Calculated properties

SevenNet-l3i5 (machine-learned potential) gives Sr2MnFeO6 [P4/mmm, No. 123] (+1.5% (001) biaxial strain) a volume of 12.1 Å³ per atom.

DFT (PBEsol) predicts that Cd5ZnO6 [P-3m1, No. 164] (under biaxial strain of +4.5% in the (0001) plane, other dimensions fixed) has a mean NN distance of 2.374 angstrom, a shortest center-to-vertex distance in the Zn coordination polyhedron of 2.278 angstrom and a maximum distance from Zn to its first-shell neighbors of 2.278 angstrom.

vdW-DF-cx gives PbSn2SSe2 [P3m1, No. 156] a volume of 27.1 Å³ per atom.

SevenNet-0 (machine-learned potential) gives NaInO [F-43m, No. 216] an E_form of -0.63 eV/atom.

As measured, SrO (Fm-3m) has a bulk modulus of 91 GPa (powder, high-pressure X-ray diffraction). rev-vdW-DF2 predicts that SrO [P4/nmm, No. 129] (remark: doubtful: the cell is unstable against strain in DFT) has a bulk modulus B of 43 GPa.

Measurements on unstrained SrRuO3 (orthorhombic distorted perovskite (GdFeO3 type), Pnma) find a saturation moment per atom of 0.28 μB (high-field magnetization). DFT (PBEsol) predicts that SrRuO3 [Imma, No. 74] (+3% (001) biaxial strain) has a total magnetic moment per atom of 0.36 Bohr magnetons per atom.

DFT (PBE) predicts that HfTi3NbN5 [R3m, No. 160] (under biaxial strain of +1% in the (0001) plane, other dimensions fixed) has a mean NN distance of 2.172 angstrom, a shortest center-to-vertex distance in the Hf coordination polyhedron of 2.223 angstrom and a maximum distance from Hf to its first-shell neighbors of 2.229 angstrom.

PET-MAD-S 1.6 (machine-learned potential) gives SnGe5Se6 [Pm, No. 6] a volume of 24.6 Å³ per atom.

In experiments on unstrained YbMg2Bi2 (P-3m1), the band gap is 0.2 eV (powder, thermal gap from Arrhenius fit of intrinsic resistivity). DFT (PBE) predicts that YbMg2Bi2 [P-3m1] (+2.4% biaxial strain in the (0001) plane, other dimensions held) (remark: doubtful: the gap is so narrow that the bands may be crossed or inverted; 4f levels left out) has a calculated energy gap of 0.08 eV.

DFT-LDA predicts that ordered W0.5Mo0.5Te2 [P-6m2, No. 187] (remark: doubtful) has a directional harmonic mean hole mass ⟨1/m_h*⟩⁻¹ of 1.442 m₀.

DFT (PBE) predicts that ordered LiTa0.5Nb0.5O3 [P4/m, No. 83] has a calculated lowest direct bandgap of 2.388 eV.

HSE06@PBE gives LuTlPI [R3m, No. 160] (under biaxial strain of -3.6% in the (0001) plane, other dimensions fixed) a calculated energy gap of 2.20 eV.

DFT (PBE) predicts that AuGaTe2 [I4/mcm, No. 140] has a volume of 25.3 Å³ per atom.

Experimentally, ScN (Fm-3m) has a highest zone-centre phonon of 340.7 cm⁻¹ (film, spectroscopic ellipsometry). PW91 gives rock-salt ScN [Fm-3m] (+2.25% shear strain between [110] and [001]) (remark: without LO-TO splitting) a highest phonon wavenumber at q = 0 (without LO–TO splitting) of 292 cm^-1.

MACE-MPA-0 (machine-learned potential) gives ZrNbCSi [R3m, No. 160] a bulk modulus B of 148 GPa.

HSE06 hybrid DFT predicts that LuAl3C3 [P6_3/mmc, No. 194] has a calculated lowest direct bandgap of 2.030 eV.

MACE-MPA-0 (machine-learned potential) gives Ti3W2Si3 [P6_3/mcm, No. 193] (remark: without LO-TO splitting) a highest phonon wavenumber at q = 0 (without LO–TO splitting) of 420 cm^-1.

LAK predicts that alpha-Cs3Sb2Cl9 [P321] has an electron effective mass m* of 0.93 m₀.

DFT (PBEsol) gives Sc5InN6 [P2/m, No. 10] (+0.8% (001) biaxial strain) a directional harmonic mean hole mass ⟨1/m_h*⟩⁻¹ of 0.427 m₀, an elastic strain energy of 2.014 meV per atom and a ⟨σ_∥⟩ (tension positive) of 3.692 GPa.

DFT (PBE) predicts that Co3PdSb8 [R-3, No. 148] has a highest spin moment of any atom of 0.000 μ_B.

r2SCAN meta-GGA predicts that AlBAs2 [Cm, No. 8] has a D(E) averaged from about 0.4 eV below to about 0.4 eV above E_F of 0.128 states/eV per atom.

PET-MAD-S 1.6 (machine-learned potential) predicts that ordered Cd0.75Zn0.25S0.75Se0.25 [P3m1, No. 156] has a volume of 24.7 Å³ per atom.

DFT (PBE) gives BeZnS2 [I-42d, No. 122] a wavenumber of the lowest-lying optical phonon at the Brillouin zone centre (negative if imaginary) of 110.5 cm^-1, an average high-frequency dielectric constant of 5.624, a long-wavelength index of refraction (isotropic average) of 2.372 and an optical anisotropy Δn (n_e − n_o) of -0.035.

DFT-LDA gives Au2Na [Fd-3m] (on the lattice of Au2Pb) a D(E) averaged from about 0.2 eV below to about 0.2 eV above E_F of 0.257 states/eV per atom.

GW (G0W0 from PBE) gives ordered Sn0.5Ge0.5Se0.5Te0.5 [Pmn2_1, No. 31] (+2% uniaxial deformation along [001]) a calculated lowest direct bandgap of 0.867 eV.

PBE+D3(BJ) predicts that Zr2SSe3 [P-3m1] (P-3m1 order with 25% unlike pairs) has a crystallographic density D_x of 5.265 g/cc, a mean NN distance of 2.642 angstrom, an a of 3.714 angstrom and a c-axis length of 23.84 angstrom.

DFT (PBEsol) predicts that InGa2YN4 [P3m1, No. 156] (remark: doubtful) has a static ε_r of 13.2.

DFT (PBEsol) gives ZrTiO4 [P-4m2] (at 20 GPa) a volume of 9.5 Å³ per atom.

DFT-LDA gives TlAlPAs [Pmm2, No. 25] an E_form of -0.16 eV/atom.

DFT (PBE) predicts that LuSc5Ta2O14 [C2, No. 5] (+1.2% (001) biaxial strain) has a calculated lowest direct bandgap of 3.487 eV.

As measured, GaAs (F-43m) has a volume of 22.59 Å³/atom (diffraction). r2SCAN meta-GGA predicts that GaAs [P6_3/mmc, No. 194] has a volume of 19.2 Å³ per atom.

DFT (PBE) gives RuCuAl4 [I422] (-0.5% uniaxial strain along [110]) a volume of 15.5 Å³ per atom.